| Compound | Space group | Case | Method | Remark | Volume [Å^3/atom] | experiment |
|---|---|---|---|---|---|---|
| Ta6AsP5 | P-62m | +3% [0001] uniaxial strain | PET-OMat-S (machine-learned potential) | - | 16.2 | - |
| ordered Sc0.5In0.25Ga0.25N | P3m1 | P3m1 ordering, 30% unlike pairs | PET-OMat-S (machine-learned potential) | - | 14.3 | - |
| LiMg14BiO16 | P4/mmm | - | DFT (PBEsol) | - | 9.9 | - |
| HgCu2SiSe4 | I-4 | under an applied pressure of 4 GPa | PET-OMat-S (machine-learned potential) | - | 22.0 | - |
| SnSiGe2 | I-42d | +2% uniaxial strain along [001] | GFN1-xTB (tight binding) | - | 25.3 | - |
| Nb3Te4 | P63/m | - | DFT (PBE) | - | 26.2 | volume = 25.69 Å³/atom (diffraction) |
| Ta3CN2 | Amm2 | -1.5% isotropic strain within the (001) plane | MACE-MPA-0 (machine-learned potential) | - | 11.4 | - |
| Sn2CuAg5 | Pm | -1.2% [001] uniaxial strain | PET-OMat-S (machine-learned potential) | - | 18.7 | - |
| Fe2Cu2InAl | P-6m2 | - | DFT (PBE) | - | 14.0 | - |
| Co4Mn2Mo6C | Fd-3m | - | DFT (PBE) | - | 12.4 | - |
| NbC | F-43m | at 10 GPa | PET-OMat-S (machine-learned potential) | - | 13.7 | NbC (Fm-3m) at ambient pressure: volume = 11.16 Å³/atom (diffraction) |
| FeRu | P4/mmm | +0.5% uniaxial strain along [100] | r2SCAN+rVV10 | doubtful | 11.8 | - |
| thortveitite (Sc2Si2O7) | C2/m | - | AM05 | - | 11.5 | volume = 11.47 Å³/atom (diffraction) |
| ordered Hg0.5Zn0.5S | R3m | - | DFT (PBE) | - | 23.4 | - |
| WMoCdBaO8 | I-4 | - | BLYP | - | 15.8 | - |
| GaPdLiF6 | P-31c | - | DFT (PBEsol) | - | 11.4 | - |
| PbRb2O3 | Cmcm | - | DFT (PBEsol) | - | 20.2 | PbRb2O3 (Cmc21): volume = 20.34 Å³/atom (diffraction) |
| ZnY | Fm-3m | - | PET-OMAD-S (machine-learned potential) | - | 24.7 | ZnY (Pm-3m): volume = 22.90 Å³/atom (diffraction) |
| ordered In0.5Ga0.5Te | I222 | - | PET-MAD-S 1.6 (machine-learned potential) | - | 31.0 | - |
| ordered Hg0.8Zn0.2Se | R3m | +2% [0001] uniaxial strain | DFT (PBEsol) | - | 27.8 | - |
| TaNbBi2 | Imm2 | - | PET-OMAD-S (machine-learned potential) | - | 22.4 | - |
| ScNbO4 | P-4m2 | - | DFT (PBE) | - | 10.8 | - |
| NiCoRuSi6 | I4mm | under an applied pressure of 6 GPa | DFT (PBEsol) | - | 12.9 | - |
| ScGeSbTe4 | Cmme | - | DFT (PBE) | - | 30.7 | - |